Simulation summary

compound, space group, system, functional, result, experiment
Sn2Zn3K2Sb6, No. 217, temperature: 300, r²SCAN, "max. principal κL (300 K, BTE, r2SCAN) 0.87 W m-1 K-1; τ_4ph⁻¹/τ_tot⁻¹ for heat-carrying modes (r2SCAN-BTE, T = 300 K) 13.2 %; phonon MFP at 50% of cumulative κL at room temperature from the Boltzmann transport equation with r2SCAN 34.4 nm; lattice thermal conductivity along the a axis at room temperature from the Boltzmann transport equation with r2SCAN 0.87 W m-1 K-1; b-axis κl at room temperature obtained by solving the BTE with the r²SCAN functional 0.87 W m-1 K-1; κL along c at room temperature (r2SCAN-BTE) 0.87 W m-1 K-1", -
magnesium silicide, No. 225, temperature: 300, r²SCAN, "max. principal κL (300 K, BTE, r2SCAN) 12.44 W m-1 K-1; isotropic average of the lattice thermal conductivity tensor at room temperature without isotopic disorder (phonon Boltzmann equation, r2SCAN meta-GGA) 13.52 W m-1 K-1; τ_4ph⁻¹/τ_tot⁻¹ for heat-carrying modes (r2SCAN-BTE, T = 300 K) 8.0 %; phonon MFP at 50% of cumulative κL at room temperature from the Boltzmann transport equation with r2SCAN 27.6 nm; lattice thermal conductivity along the a axis at room temperature from the Boltzmann transport equation with r2SCAN 12.44 W m-1 K-1; b-axis κl at room temperature obtained by solving the BTE with the r²SCAN functional 12.44 W m-1 K-1", thermal conductivity = 7.9 W/(m K) (300 K)
delafossite CuLaO2, No. 166, temperature: 300, r²SCAN, "max. principal κL (300 K, BTE, r2SCAN) 20.51 W m-1 K-1; isotropic average of the lattice thermal conductivity tensor at room temperature without isotopic disorder (phonon Boltzmann equation, r2SCAN meta-GGA) 15.21 W m-1 K-1; τ_4ph⁻¹/τ_tot⁻¹ for heat-carrying modes (r2SCAN-BTE, T = 300 K) 17.6 %; phonon MFP at 50% of cumulative κL at room temperature from the Boltzmann transport equation with r2SCAN 185.5 nm; lattice thermal conductivity along the a axis at room temperature from the Boltzmann transport equation with r2SCAN 12.47 W m-1 K-1; b-axis κl at room temperature obtained by solving the BTE with the r²SCAN functional 12.47 W m-1 K-1", -
PtSiS, No. 160, temperature: 300, r2SCAN+D4, "max. principal κL (300 K, BTE, r2SCAN) 66.29 W m-1 K-1; isotropic average of the lattice thermal conductivity tensor at room temperature without isotopic disorder (phonon Boltzmann equation, r2SCAN meta-GGA) 60.36 W m-1 K-1; τ_4ph⁻¹/τ_tot⁻¹ for heat-carrying modes (r2SCAN-BTE, T = 300 K) 6.2 %; phonon MFP at 50% of cumulative κL at room temperature from the Boltzmann transport equation with r2SCAN 306.5 nm; lattice thermal conductivity along the a axis at room temperature from the Boltzmann transport equation with r2SCAN 66.29 W m-1 K-1; b-axis κl at room temperature obtained by solving the BTE with the r²SCAN functional 66.29 W m-1 K-1", -
Bi2Sr2O5, No. 62, -, r²SCAN, "max. principal κL (300 K, BTE, r2SCAN) 3.84 W m-1 K-1", -
BSCl, P63mc, "temperature: 300, grain: 20", r2SCAN+rVV10, "max. principal κL (300 K, BTE, r2SCAN) 48.47 W m-1 K-1; isotropic average of the lattice thermal conductivity tensor at room temperature without isotopic disorder (phonon Boltzmann equation, r2SCAN meta-GGA) 36.41 W m-1 K-1; τ_4ph⁻¹/τ_tot⁻¹ for heat-carrying modes (r2SCAN-BTE, T = 300 K) 8.0 %; phonon MFP at 50% of cumulative κL at room temperature from the Boltzmann transport equation with r2SCAN 37.8 nm; lattice thermal conductivity along the a axis at room temperature from the Boltzmann transport equation with r2SCAN 48.47 W m-1 K-1; b-axis κl at room temperature obtained by solving the BTE with the r²SCAN functional 48.47 W m-1 K-1", -
ordered Mg0.75Hg0.25Te, No. 215, temperature: 300, r2SCAN+rVV10, "max. principal κL (300 K, BTE, r2SCAN) 2.23 W m-1 K-1; isotropic average of the lattice thermal conductivity tensor at room temperature without isotopic disorder (phonon Boltzmann equation, r2SCAN meta-GGA) 2.28 W m-1 K-1; relative weight of four-phonon processes in the scattering of heat-conducting phonons at room temperature from r2SCAN with van der Waals interactions 27 %; phonon MFP at 50% of cumulative κL at room temperature from the Boltzmann transport equation with r2SCAN 20.5 nm; lattice thermal conductivity along the a axis at room temperature from the Boltzmann transport equation with r2SCAN 2.23 W m-1 K-1; b-axis κl at room temperature obtained by solving the BTE with the r²SCAN functional 2.23 W m-1 K-1", -
Ti3O3N2, No. 63, -, r²SCAN, "max. principal κL (300 K, BTE, r2SCAN) 10.78 W m-1 K-1; phonon thermal conductivity divided by linear expansion coefficient at room temperature from r2SCAN 1.59 MW/m", -
ordered GeSe0.75S0.25, No. 160, temperature: 300, r2SCAN+rVV10, "max. principal κL (300 K, BTE, r2SCAN) 6.65 W m-1 K-1; isotropic average of the lattice thermal conductivity tensor at room temperature without isotopic disorder (phonon Boltzmann equation, r2SCAN meta-GGA) 4.73 W m-1 K-1; τ_4ph⁻¹/τ_tot⁻¹ for heat-carrying modes (r2SCAN-BTE, T = 300 K) 5.8 %; phonon MFP at 50% of cumulative κL at room temperature from the Boltzmann transport equation with r2SCAN 24.8 nm; lattice thermal conductivity along the a axis at room temperature from the Boltzmann transport equation with r2SCAN 6.65 W m-1 K-1; b-axis κl at room temperature obtained by solving the BTE with the r²SCAN functional 6.65 W m-1 K-1", -
InCdPS, No. 31, -, r²SCAN, "max. principal κL (300 K, BTE, r2SCAN) 17.49 W m-1 K-1", -
As2Te2Se, No. 4, temperature: 300, r2SCAN+rVV10, "max. principal κL (300 K, BTE, r2SCAN) 0.87 W m-1 K-1; isotropic average of the lattice thermal conductivity tensor at room temperature without isotopic disorder (phonon Boltzmann equation, r2SCAN meta-GGA) 0.64 W m-1 K-1; τ_4ph⁻¹/τ_tot⁻¹ for heat-carrying modes (r2SCAN-BTE, T = 300 K) 9.2 %; phonon MFP at 50% of cumulative κL at room temperature from the Boltzmann transport equation with r2SCAN 29.0 nm; lattice thermal conductivity along the a axis at room temperature from the Boltzmann transport equation with r2SCAN 0.45 W m-1 K-1; b-axis κl at room temperature obtained by solving the BTE with the r²SCAN functional 0.62 W m-1 K-1", -
Ga4ZnP4S, No. 160, temperature: 300, r2SCAN+rVV10, "max. principal κL (300 K, BTE, r2SCAN) 39.61 W m-1 K-1; isotropic average of the lattice thermal conductivity tensor at room temperature without isotopic disorder (phonon Boltzmann equation, r2SCAN meta-GGA) 40.18 W m-1 K-1; τ_4ph⁻¹/τ_tot⁻¹ for heat-carrying modes (r2SCAN-BTE, T = 300 K) 10.5 %; phonon MFP at 50% of cumulative κL at room temperature from the Boltzmann transport equation with r2SCAN 447.9 nm; lattice thermal conductivity along the a axis at room temperature from the Boltzmann transport equation with r2SCAN 39.61 W m-1 K-1; b-axis κl at room temperature obtained by solving the BTE with the r²SCAN functional 39.61 W m-1 K-1", -